formula	space group	functional	remark	result	measured
Na4HgP2	R-3m	PBEsol	without LO-TO splitting	highest zone-center phonon frequency 339 cm-1	highest zone-centre phonon = 350 cm⁻¹ (powder, far-infrared absorption)
orthorhombic Sc2Cr4Ge5	Ibam	PBE	-	largest spin moment on one atom 0.980 μB	-
rhombohedral Ca2Ni3Ga	R-3m	PBEsol	without LO-TO splitting	highest zone-center phonon frequency 243 cm-1	-
hexagonal Hf2V3N5	P-6m2	SevenNet-l3i5 (machine-learned potential)	-	elastic constant C44 69.97 GPa; Poisson's ratio (Hill average) 0.356; longitudinal speed of sound in a polycrystal 6.551 km/s; transverse speed of sound in a polycrystal 3.097 km/s; elastic Debye temperature 479.9 K	-